First-principles data

## KBaZnFeO4 [P-1]
r²SCAN results
largest atomic magnetic moment: 3.57 μB
magnetic polarization J: 0.00 T
lowest energy among non-FM spin configurations, referenced to FM: -308 meV per magnetic atom

## rhombohedral Co3RuRh2 [R32, no. 155]
r²SCAN results
largest atomic magnetic moment: 2.16 μB
magnetic polarization J: 1.28 T
Fermi-level spin polarization magnitude: 33 %
lowest energy among non-FM spin configurations, referenced to FM: 9.5 meV per magnetic atom

## monoclinic CrVF8 [C2/m, no. 12]
r2SCAN+U+rVV10 results
largest atomic magnetic moment: 2.37 μB
magnetic polarization J: 0.00 T
lowest energy among non-FM spin configurations, referenced to FM: -11 meV per magnetic atom

## rhombohedral Li2GeIrO6 [R3, no. 146]
r²SCAN results
remark: the magnetic order is undecided
largest atomic magnetic moment: 1.01 μB
magnetic polarization J: 0.00 T

## monoclinic Ni2NbO5 [Cc, no. 9]
r2SCAN+U results
largest atomic magnetic moment: 1.58 μB
magnetic polarization J: 0.00 T
lowest energy among non-FM spin configurations, referenced to FM: -4 meV per magnetic atom

## beta-FeB [Pnma]
r²SCAN results
largest atomic magnetic moment: 2.19 μB
magnetic polarization J: 0.00 T
Fermi-level spin polarization magnitude: 0.00 %
lowest energy among non-FM spin configurations, referenced to FM: -11 meV per magnetic atom
observed: ordered moment 1.1 μB (for Fe, 4 K, magnetisation), saturation moment per atom 0.56 μB (FeB type, bulk magnetic measurements)

## monoclinic Ni2Sc2Te5 [C2/m, no. 12]
r2SCAN+rVV10 results
largest atomic magnetic moment: 0.59 μB
magnetic polarization J: 0.00 T
Fermi-level spin polarization magnitude: 0.00 %
lowest energy among non-FM spin configurations, referenced to FM: -23 meV per magnetic atom

## Ruddlesden–Popper bilayer strontium ruthenate [Ccce, no. 68]
r²SCAN results
remark: the magnetic order is undecided
largest atomic magnetic moment: 1.12 μB
magnetic polarization J: 0.30 T
Fermi-level spin polarization magnitude: 100 %
lowest energy among non-FM spin configurations, referenced to FM: 1 meV per magnetic atom